DFT results

γ-TiAl (P4/mmm) | SCAN | density of states within about 0.2 eV of the Fermi level 0.770 states/eV per atom | mean Fermi velocity 4.147 10⁵ m/s
SnSe2, free-standing 2D crystal | CHGNet 0.3.0 (machine-learned potential) (remark: without LO-TO splitting) | highest zone-center phonon frequency 158 cm⁻¹
GaN, free-standing 2D crystal | PBEsol | computed band gap 2.16 eV
Fe2Co3Ni3 (P-4m2) | r²SCAN | density of states within about 0.2 eV of the Fermi level 0.663 states/eV per atom | spin polarisation near the Fermi level -61.58 % | largest spin moment on one atom 3.032 μB
In2GaSe2S, sheet, +1.5% uniaxial strain along a shortest lattice vector | PBEsol | energy relative to the unstrained cell 1.178 meV/atom | uniaxial stress, positive in tension 0.821 N/m
Pb2TiNbO6 (P4/mmm), applied [100]–[001] shear of +1.5% | PBEsol | mean distance to the nearest neighbour 2.128 Å | shortest distance from Nb to its first shell of neighbours 1.991 Å | longest distance from Nb to its first shell of neighbours 2.004 Å
BaCaW2O8 (I-4), at 5 GPa | LDA | mean electron effective mass 1.91 electron masses
MgZnAsCl (P3m1), at p = 1.5 GPa | LAK (remark: doubtful: the gap is so narrow that the bands may be crossed or inverted) | computed smallest direct gap 0.201 eV
CaCd2As2 (P-3m1), +1.5% biaxial strain parallel to (0001) | MACE-MPA-0 (machine-learned potential) | energy relative to the unstrained cell 3.794 meV/atom | mean in-plane stress, positive in tension 1.593 GPa
rutile SnO2 (P42/mnm), +3.6% shear strain between [001] and [100] | GW (G₀W₀@PBE) | computed smallest direct gap 2.262 eV [expt.: SnO2 (P42/mnm): band gap 3.6 eV (n-type)]
Pb2ZrTaO6 (P4/mmm) | r²SCAN (remark: doubtful: it includes the strain energy of another functional's geometry) | formation energy -2.48 eV per atom
Ag12Sn3Sb (Pmm2), ε_[001] = +0.8%, uniaxial | PBEsol | volume 18.3 Å³ per atom
Pt6GaPb (P4/mmm), +0.5% biaxial strain parallel to (100) | PBE | density of states within about 0.2 eV of the Fermi level 0.530 states/eV per atom | energy relative to the unstrained cell 0.457 meV/atom | mean in-plane stress, positive in tension 0.888 GPa
InTe, free-standing 2D crystal | HSE06@PBE | computed band gap 1.92 eV
HfNb2Mo3N6 (P3m1), ε_[1-100] = +1.5%, uniaxial | r²SCAN | density of states within about 0.4 eV of the Fermi level 0.389 states/eV per atom | energy relative to the unstrained cell 2.583 meV/atom | uniaxial stress, positive in tension 5.547 GPa
ScGaN2 (P4/mmm), +4.5% biaxial strain in the (001) plane | PBEsol | energy relative to the unstrained cell 41.99 meV/atom | mean in-plane stress, positive in tension 13.09 GPa
TiCl2 (Fm-3m) | SevenNet-l3i5 (machine-learned potential) | volume 21.0 Å³ per atom
CePtSn (Pnma) | PBE | net magnetic moment 0.12 μB per atom
stannite-type Cu2MnSnS4 | LDA | net magnetic moment 0.55 μB per atom [expt.: saturation moment per atom 0.5875 μB (in a saturating field, 1.4 K, vibrating-sample magnetometry)]
ordered Cd0.5Mg0.5S0.5Se0.5 (R3m) | PBE | formation energy -0.98 eV per atom
rock-salt AgF (Fm-3m) | PBE+D3 (remark: doubtful) | density of states within about 0.2 eV of the Fermi level 0.152 states/eV per atom
PdSe2 (Pa-3), at 3 GPa | PBEsol | volume 18.9 Å³ per atom [expt.: PdSe2 (Pbca) at ambient pressure: volume 21.20 Å³/atom (diffraction)]
Ta2WMoS8 (Cm), +4.5% shear strain between [010] and [100] | r²SCAN | density of states within about 0.4 eV of the Fermi level 0.386 states/eV per atom
SrAgSeH (P4/nmm) | PBE | computed band gap 1.13 eV